DFT results

When Ti$_2$MoN$_3$ [Immm, no. 71] is calculated with r2SCAN, the computed band gap is 0.00 eV.
When FeRh$_4$AuGa$_2$ [P4/mmm, no. 123] is calculated with LDA, the volume is 13.5 Å³ per atom.
As measured, MgS (Fm-3m) has a formation enthalpy of -333 kJ/mol. We ran PBEsol on wurtzite MgS [P6$_3$mc, no. 186] and found that its energy of formation is -1.42 eV per atom.
We ran PBEsol on a sheet of OsReO6 and found that its density of states within about 0.2 eV of the Fermi level is 0.416 states/eV per atom, its spin polarisation near the Fermi level is 8.64 % and its largest spin moment on one atom is 0.551 μB.
When TaCo$_2$B$_4$ [Immm, no. 71] is calculated with r²SCAN-L, the volume is 8.4 Å³ per atom.
We ran HISS on Ca$_7$Sb$_3$O$_2$ [I4/mmm, no. 139] and found that its computed band gap is 0.00 eV.
Measurements on Pb2GeSe4 (I-43d) find a band gap of 1.42 eV (optical). We ran LC-ωPBE on Pb$_2$GeSe$_4$ [P2$_1$/m, no. 11] and found that its computed smallest direct gap is 5.870 eV.
We ran r2SCAN on Zr$_8$Co$_2$N [C2/m, no. 12] (+2.4% uniaxial deformation along [010]) and found that its energy relative to the unstrained cell is 4.975 meV/atom and its uniaxial stress, positive in tension is 3.690 GPa.
We ran SOGGA on Zr3Bi2Sb [Cmcm] (-4.5% uniaxial strain along [010]) and found that its computed band gap is 0.00 eV.
When TaRuCoGa [F$\bar{4}$3m, no. 216] is calculated with r2SCAN, the net moment is 0.25 μB per atom.
We ran rev-vdW-DF2 on Ba$_2$BiSb$_3$S$_8$ [Cm, no. 8] and found that its mean electron mass is 0.32 electron masses.
We ran r2SCAN on Y$_3$Li$_4$Ge$_4$ [Immm, no. 71] and found that its volume is 18.7 Å³ per atom.